Computed values

CsNaLaCl5 (cesium sodium lanthanum chloride) [C2/c, monoclinic]; HSE06; theoretical band gap: 6.33 eV
cadmium orthogermanate (Cd2GeO4) [Fddd, orthorhombic]; HSE06; theoretical band gap: 2.68 eV; vs experiment: Cd2GeO4 (Pnma): band gap 3.15 eV (powder, photoelectrolysis spectra)
Cs2P3Se6 [P21/c]; HSE06; theoretical band gap: 2.20 eV
YCm3(PO4)4 [Cm, monoclinic]; HSE06; theoretical band gap: 7.02 eV
Sn3TeSe2 [Immm, orthorhombic]; r2SCAN+rVV10; theoretical band gap: 0.00 eV
Nd2Co2SiC [Immm, orthorhombic]; r2SCAN (remark: 4f levels left out); theoretical band gap: 0.00 eV
Li3Mn(PO4)2 [C2/c, monoclinic]; r2SCAN+U; theoretical band gap: 2.02 eV
Sc4P3S [Cmmm, orthorhombic]; r2SCAN; theoretical band gap: 0.00 eV
CsTmSnCl6 (cesium thulium tin chloride) [P312, trigonal]; r2SCAN+rVV10 (remark: 4f levels left out); theoretical band gap: 4.20 eV
CoTe2O5 [Pbcn, orthorhombic]; r2SCAN+U; theoretical band gap: 2.53 eV
Cu2CoTi3S8 [R-3m]; HSE06; theoretical band gap: 0.00 eV
Ac4CuO7 (actinium copper oxide) [C2/m, monoclinic]; HSE06; theoretical band gap: 3.04 eV
KPbTiCl6 (potassium lead titanium chloride) [Cc, monoclinic]; HSE06; theoretical band gap: 2.73 eV
KCeP4O12 [P21/c]; HSE06; theoretical band gap: 4.81 eV
Ba4CaZr5O15 (barium calcium zirconium oxide) [P4/mmm, tetragonal]; HSE06; theoretical band gap: 4.65 eV
Nb3SeBr6Cl [P3m1, trigonal]; HSE06; theoretical band gap: 1.56 eV
AgNiP4O12 [C2/c]; HSE06; theoretical band gap: 2.35 eV
C12H12N4O3 [P-1, triclinic]; HSE06; theoretical band gap: 2.86 eV
half-Heusler ZrIrAs; HSE06; theoretical band gap: 1.06 eV
Li2Tl2USe4 (lithium thallium uranium selenide) [C2/m, monoclinic]; HSE06; theoretical band gap: 2.11 eV
Sr2IrN (strontium iridium nitride) [P4/mmm, tetragonal]; r2SCAN+rVV10; theoretical band gap: 0.00 eV
C14H20O3S [C2]; HSE06; theoretical band gap: 5.08 eV
calcium astatide (CaAt2) [P-3m1, trigonal]; HSE06; theoretical band gap: 3.82 eV
PaPdGeH [P3m1]; HSE06; theoretical band gap: 0.35 eV